Computed values

formula & symmetry & case & method & remark & result & expt. \\
\hline
Mo$_3$VN$_4$ & P$\bar{3}$m1 & - & LAK & - & DOS within ~0.2 eV of E$_F$ 0.416 states/eV per atom & - \\
NbMoS4 & P-6m2 & +4.5% biaxial strain in the (0001) plane & r²SCAN+SOC & - & DOS within ~0.2 eV of E$_F$ 0.486 states/eV per atom & - \\
Sn$_2$Ag$_3$Ni$_3$ & P4mm & at 4 GPa & r²SCAN & - & DOS within ~0.2 eV of E$_F$ 0.520 states/eV per atom & - \\
InAgSe$_2$ & P4/mmm & - & LDA & - & DOS within ~0.2 eV of E$_F$ 0.369 states/eV per atom & - \\
MoW$_2$Nb$_2$ & Cm & -1.5% biaxial strain in the (001) plane & LDA & - & DOS within ~0.2 eV of E$_F$ 0.519 states/eV per atom & - \\
NiAl & P4/mmm & on the lattice of AlCu & GGA-PBEsol & - & DOS within ~0.2 eV of E$_F$ 0.502 states/eV per atom; mean Fermi speed 6.309 10⁵ m/s; Voigt–Reuss–Hill shear modulus 53.37 GPa; E$_{VRH}$ 137.5 GPa; elastic stiffness coefficient c$_{11}$ 177.1 GPa; elastic stiffness coefficient c$_{12}$ 69.42 GPa & unstrained NiAl (B2, Pm-3m): shear modulus = 71.5 GPa (298 K), Young's modulus = 184 GPa (298 K) \\
AlLa$_3$ & Pm$\bar{3}$m & - & PBE+D3(BJ) & - & DOS within ~0.2 eV of E$_F$ 1.246 states/eV per atom & - \\
ordered Si$_{2.5}$Sn$_{0.5}$C$_2$ & R3m & - & rev-vdW-DF2 & - & DOS within ~0.2 eV of E$_F$ 0.198 states/eV per atom & - \\
Ru$_3$Sb$_4$ & C2/m & +1.5% uniaxial strain along [010] & GGA-PBE & - & DOS within ~0.2 eV of E$_F$ 0.579 states/eV per atom & - \\
C15 Mn$_2$Zr & - & - & GGA-PBEsol & - & DOS within ~0.2 eV of E$_F$ 1.095 states/eV per atom; spin polarization near the Fermi level 35.53 %; largest local magnetic moment (spin contribution) 0.788 μB & - \\
AlAuIn$_2$Sb$_4$ & P$\bar{4}$m2 & on the lattice of In2GaAlSb4 & revTPSS & - & DOS within ~0.2 eV of E$_F$ 0.448 states/eV per atom & - \\
MoSi4C5 & P3m1 & -1.5% uniaxial strain along [0001] & GGA-PBEsol & - & DOS within ~0.2 eV of E$_F$ 0.141 states/eV per atom; strain energy E$_s$ 3.524 meV/atom; σ$_{uniaxial}$ (tensile > 0) -7.194 GPa & - \\
HgSbS$_2$ & P3m1 & - & GGA-PBE & doubtful & DOS within ~0.2 eV of E$_F$ 0.733 states/eV per atom; mean Fermi speed 2.502 10⁵ m/s & - \\
Ni & - & -1.5% biaxial strain in the (111) plane & GGA-PBEsol & - & DOS within ~0.2 eV of E$_F$ 1.604 states/eV per atom; mean Fermi speed 2.884 10⁵ m/s; spin polarization near the Fermi level -79.24 %; largest local magnetic moment (spin contribution) 0.612 μB; strain energy E$_s$ 7.607 meV/atom; mean in-plane normal stress in the tension-positive convention -7.947 GPa & unstrained Ni (Fm-3m): ordered moment = 0.62 μB (for Ni, neutron scattering) \\
NbWS4 & Cm & -1.2% biaxial strain in the (100) plane & GGA-PBEsol & - & DOS within ~0.2 eV of E$_F$ 0.464 states/eV per atom & - \\
Al$_5$Zn$_2$ & C2/m & +3% biaxial strain in the (001) plane, other dimensions held & GGA-PBE & - & DOS within ~0.2 eV of E$_F$ 0.389 states/eV per atom; mean in-plane normal stress in the tension-positive convention 4.281 GPa & - \\
NbS$_2$ & P$\bar{3}$m1 & - & GFN1-xTB (tight binding) & - & DOS within ~0.2 eV of E$_F$ 1.109 states/eV per atom; mean Fermi speed 2.073 10⁵ m/s & - \\
monoclinic CoGe & - & - & r²SCAN & - & DOS within ~0.2 eV of E$_F$ 0.488 states/eV per atom & - \\
Sn$_2$CuAu & P$\bar{3}$m1 & +3% uniaxial strain along [0001], other dimensions held & LDA (VWN) & - & DOS within ~0.2 eV of E$_F$ 0.339 states/eV per atom; mean Fermi speed 10.98 10⁵ m/s & - \\
NiBi & P6$_3$/mmc & on the lattice of BiPd & GGA-PBE & - & DOS within ~0.2 eV of E$_F$ 0.763 states/eV per atom; largest local magnetic moment (spin contribution) 0.000 μB & - \\
InY$_3$P$_4$ & Pm$\bar{3}$m & - & MS2 & - & DOS within ~0.2 eV of E$_F$ 0.169 states/eV per atom & - \\
TaBiBa$_2$O$_6$ & P4/mmm & - & GGA-PBEsol & - & DOS within ~0.2 eV of E$_F$ 0.105 states/eV per atom & - \\
CuMg$_6$Sb & Amm2 & - & LDA & - & DOS within ~0.2 eV of E$_F$ 0.316 states/eV per atom & - \\
TaHf$_2$S$_3$Se$_3$ & P3m1 & -3.6% biaxial strain in the (0001) plane & LDA & - & DOS within ~0.2 eV of E$_F$ 0.329 states/eV per atom & - \\
Co2IrPd2Si5 & P4mm & - & GGA-PBEsol & - & DOS within ~0.2 eV of E$_F$ 0.577 states/eV per atom & - \\
MoHfS4 & Cmmm & - & GGA-PBE & - & DOS within ~0.2 eV of E$_F$ 0.788 states/eV per atom & - \\
WSiC2 & I-42d & +1% biaxial strain in the (001) plane & GGA-PBEsol & - & DOS within ~0.2 eV of E$_F$ 0.651 states/eV per atom; strain energy E$_s$ 2.144 meV/atom; mean in-plane normal stress in the tension-positive convention 2.995 GPa & - \\
H2CoO2 & P-3m1 & - & r²SCAN & doubtful: the average over energy may be far from the value at the Fermi level itself, and can even change the other way & DOS within ~0.2 eV of E$_F$ 0.993 states/eV per atom & - \\
TiN & - & -1.5% biaxial strain in the (001) plane & GGA-PBE & - & DOS within ~0.2 eV of E$_F$ 0.414 states/eV per atom; mean Fermi speed 7.113 10⁵ m/s; strain energy E$_s$ 9.171 meV/atom; mean in-plane normal stress in the tension-positive convention -10.56 GPa & - \\
MoVN$_2$ & P$\bar{3}$m1 & - & rSCAN & - & DOS within ~0.2 eV of E$_F$ 0.472 states/eV per atom; mean Fermi speed 4.935 10⁵ m/s & - \\
ordered Hf$_{0.5}$Ti$_{0.5}$Si & Pmc2$_1$ & - & optB88-vdW & - & DOS within ~0.2 eV of E$_F$ 0.274 states/eV per atom & - \\
AuNiMn$_2$Sb$_2$ & R3m & - & LAK & - & DOS within ~0.2 eV of E$_F$ 0.172 states/eV per atom; spin polarization near the Fermi level 88.87 %; largest local magnetic moment (spin contribution) 4.197 μB & - \\